## Si2S3O [C2, monoclinic], +1% (010) biaxial strain
r2SCAN results
V/N: 20.9 Å³/atom

## Sn2PbSiO8 [C2/m, monoclinic]
AM05 results
V/N: 11.4 Å³/atom

## niobium tetrafluoride (NbF4) [I4/mmm, tetragonal], -1% uniaxial strain parallel to [100]
r2SCAN+rVV10+SOC results
V/N: 12.8 Å³/atom

## Sc3Pd2Cu [P4/mmm, tetragonal]
MACE-MPA-0 (machine-learned potential) results
V/N: 17.9 Å³/atom

## CoGaGe [P4/nmm, tetragonal]
HSE06 results
remark: doubtful
V/N: 14.3 Å³/atom

## Ca6AlGa3As8 [P1, triclinic]
LDA results
V/N: 23.0 Å³/atom

## Cd4MgS4Se [R3m, rhombohedral]
r2SCAN+D3(BJ) results
V/N: 25.1 Å³/atom

## B4P3Sb [Amm2, orthorhombic], +0.75% uniaxial strain parallel to [001]
r2SCAN results
V/N: 13.2 Å³/atom

## CrSi2-type tantalum digermanide, at a pressure of 5 GPa
PBEsol results
V/N: 15.4 Å³/atom
measured: TaGe2 (P6222) at ambient pressure: volume 15.79 Å³/atom (diffraction)

## AgScZr2 [Pmm2, orthorhombic]
SevenNet-l3i5 (machine-learned potential) results
V/N: 21.5 Å³/atom

## Sc2SSe2 [Immm, orthorhombic], at a pressure of 3 GPa
r2SCAN results
V/N: 22.1 Å³/atom

## CdSnSiO5 [C2/c, monoclinic], -2.4% uniaxial strain parallel to [001]
r2SCAN+SOC results
V/N: 12.0 Å³/atom